Experiment gives MoTe2 (1T' (monoclinic), P21/m) a work function of 4.5 eV (film, UPS).
Task: estimate the PBE+D3(BJ) result for a 2D sheet of 1T'-MoTe2 (thickness 1 layer).
Answer: work function 4.41 eV

Task: estimate the DFT-LDA result for the BTi(001) surface in Pnma (t_film = 4.5 Å).
Answer: work function 4.06 eV

Q: What does MACE-MPA-0 (machine-learned potential) give for a neutral Sb vacancy (next to 3 B and 1 Ga) in GaBSb2 in R3m (28-atom cell, from the pure elements)?
A: The defect formation energy is 0.41 eV.

Q: What does WC give for the (111) surface of W in Im-3m (7.3 Å film)?
A: The density of states within about 0.2 eV of the Fermi level is 0.870 states/eV per atom.

Task: estimate the MACE-MPA-0 (machine-learned potential) result for CrN2Ti in P4/mmm.
Answer: shear modulus (Hill average) 87.04 GPa, Young's modulus (Hill average) 229.4 GPa, elastic constant C11 298.6 GPa, elastic constant C12 173.9 GPa, elastic constant C13 123.8 GPa and elastic constant C33 460.4 GPa

Task: estimate the GGA-PBEsol result for the L21 AlNbNi2(110) surface (t_film = 8.4 Å).
Answer: surface energy 2.18 J/m²

Q: What does DFT-LDA give for a sheet of GeSb2Se4 in R3m (1 layer)?
A: The energy of formation is -0.17 eV per atom.

Task: estimate the GGA-PBEsol result for Au5CuSn6 in R-3.
Answer: density of states within about 0.4 eV of the Fermi level 0.341 states/eV per atom

When the (110) surface of GaAs (F-43m) is measured, the ionisation energy is 5.5 eV (zinc blende, single crystal, (110) face, cleaved in UHV).
Task: estimate the GGA-PBEsol result for the (110) surface of zinc-blende GaAs in F-43m (22.4 Å film).
Answer: ionization potential 4.91 eV

Task: estimate the PBEsol+D3 result for the neutral V_P defect (next to 3 Al and 1 Ga) in AlGa2P3 in P3m1 (24-atom supercell, referenced to the pure elements) (remark: doubtful: it includes the strain energy of another functional's geometry).
Answer: defect formation energy 4.02 eV

Task: estimate the PBE+D3 result for ordered Mg0.5Zn0.5Cl2 in P2/m (remark: doubtful: it includes the strain energy of another functional's geometry).
Answer: energy of formation -1.57 eV per atom

Task: estimate the DFT-LDA result for a sheet of ZrMo2O8 in P-3m1 (1 layer) (remark: doubtful).
Answer: hole mass (harmonic mean over directions) 5.345 m_e

As measured, SiO2 (phase not stated) has a mean surface energy of 0.2577 J/m² (powder, filler surface in air, sum of dispersion and polar components, gravimetric wetting measurement).
Q: What does RPBE give for the (100) surface of stishovite (SiO2) in P42/mnm (4.2 Å film)?
A: The surface energy is 0.86 J/m².

Task: estimate the optB88-vdW result for ordered Sn0.25Ge0.75 in P6_3mc.
Answer: density of states within about 0.4 eV of the Fermi level 0.106 states/eV per atom

Q: What does HSE give for Hg2O4Si in Fddd?
A: The calculated band gap is 2.93 eV.

Q: What does DFT-LDA give for Ge4ScV in F222?
A: The density of states within about 0.2 eV of the Fermi level is 0.424 states/eV per atom.

Q: What does r²SCAN give for the Zn_Hg defect in ordered Mg0.5Hg0.5In2S4 in F-43m (1 out of 4)?
A: The substitution energy is -1.33 eV.

Task: estimate the GGA-PBEsol result for the (010) surface of PdNiSi2 in Pmc21 (5.8 Å film).
Answer: work function 4.34 eV

Task: estimate the PBE+D3(BJ) result for a 2D sheet of ordered W0.5Mo0.5Te2 in Pm (layer count 2).
Answer: cleavage energy 0.60 J/m²

Q: What does DFT-LDA give for Pt2Se6Sn in P-3m1 (remark: doubtful: it relaxed to a cell whose proportions differ from the given one's by over 8%)?
A: The density of states within about 0.4 eV of the Fermi level is 0.242 states/eV per atom.

Task: estimate the PET-MAD-S 1.6 (machine-learned potential) result for the HfPdSi(001) surface in Pnma (t_film = 3.8 Å).
Answer: surface energy 2.32 J/m²

Task: estimate the PBE+D3(BJ) result for the P_Se defect (site 2 of 3) in ordered In0.75Ga0.25Se0.75S0.25 in P3m1 (1 in every 12, with -1.5% equibiaxial strain parallel to (0001) in the ordered crystal's frame).
Answer: lattice constant a 3.867 Å, lattice constant c 16.37 Å, mean distance from the doped site to its 3 nearest neighbours 2.353 Å and change in volume per atom -1.835 %

Q: What does GGA-PBE give for PbSnTe2 in R-3m (remark: doubtful: it includes the strain energy of another functional's geometry)?
A: The energy of formation is -0.31 eV per atom.

Q: What does GGA-PBE give for the ordered Zr0.5Ti0.5Ge0.5Si1.5(100) surface in C2 (t_film = 6.5 Å) (remark: doubtful: it includes the strain energy of another functional's geometry)?
A: The surface energy is 1.61 J/m².

Task: estimate the GGA-PBE result for the ordered PbSe0.8Te0.2(110) surface in C2/m (t_film = 8.2 Å).
Answer: calculated smallest direct gap 0.985 eV

Q: What does GGA-PBEsol give for NNbTa in P3m1?
A: The bulk modulus is 270 GPa.

Q: What does PBE+SOC give for N substituting for S in TaSTe in P-6m2 (25% N)?
A: The density of states within about 0.4 eV of the Fermi level is 0.652 states/eV per atom.

Q: What does r2SCAN+SOC give for the Si4TaTi(010) surface in Amm2 (t_film = 7.1 Å)?
A: The work function is 4.72 eV.

Task: estimate the GGA-PBEsol result for N substituting for O (next to 2 Mg and 4 Zn) in Mg2ZnO3 in I4/mmm (under +0.75% of biaxial strain in the (001) plane, 6.67% N).
Answer: calculated widest gap near the Fermi level 2.022 eV and calculated gap between filled and empty levels 0.000 eV

Q: What does GGA-PBEsol give for the BiIn2P(11-20) surface in R3m (t_film = 6.6 Å)?
A: The ionization potential is 4.61 eV.

Task: estimate the GGA-PBE result for ordered Na0.5Li0.5Ta0.5Nb0.5S3 in R3.
Answer: volume 20.8 Å³ per atom

Q: What does WC give for the NiAs-type CuSn(10-10) surface (t_film = 7.1 Å)?
A: The density of states within about 0.2 eV of the Fermi level is 0.488 states/eV per atom.